Within SevenNet-l3i5 (machine-learned potential), Zn3Sb2 (trizinc diantimonide) in Pn-3m, no. 224 is found to have an energy of formation of 0.10 eV/atom. Experiment gives Zn3Sb2 (phase not stated) a formation enthalpy of -30.5 kJ/mol (298 K). GaAl3As3Bi in R3m, no. 160 was studied in LDA, where its energy of formation equals -0.28 eV/atom. SrCr2As2O8 in P1, no. 1 was studied in PBE+U, where its energy of formation equals -2.15 eV/atom. Ba2PbTiO6 in P4mm, no. 99 was studied in r2SCAN (remark: doubtful: it includes the strain energy of another functional's geometry), where its energy of formation equals -2.67 eV/atom. Within PBE, Na2TlAlCl6 in P4/mmm, no. 123 (remark: doubtful: it includes the strain energy of another functional's geometry) is found to have an energy of formation of -1.30 eV/atom. cubic strontium disilicide was studied in PBEsol, where its energy of formation equals -0.41 eV/atom. In experiments on SrSi2 (I41/amd), the formation enthalpy is -120.9 kJ/mol (298 K, Knudsen effusion mass spectrometry and weight loss). TaNBr in Cmmm, no. 65 was studied in PET-OMat-S (machine-learned potential), where its energy of formation equals -0.63 eV/atom. KHgBr3 in R3c, no. 161 was studied in PBE, where its energy of formation equals -1.02 eV/atom. When KHgBr3 (phase not stated) is measured, the formation enthalpy is -1.1405 eV/atom. Ga2AlNAs2 in P3m1, no. 156 was studied in PBE+D3 (remark: doubtful: it includes the strain energy of another functional's geometry), where its energy of formation equals -0.23 eV/atom. InGa5P6 in Cm, no. 8 was studied in LDA (remark: doubtful: it includes the strain energy of another functional's geometry), where its energy of formation equals -0.34 eV/atom. Sr2ZrSnO6 in P4/mbm, no. 127 was studied in MACE-MPA-0 (machine-learned potential), where its energy of formation equals -2.89 eV/atom. Within r2SCAN, GeBi2Se2Te2 in Imm2 is found to have an energy of formation of -0.15 eV/atom.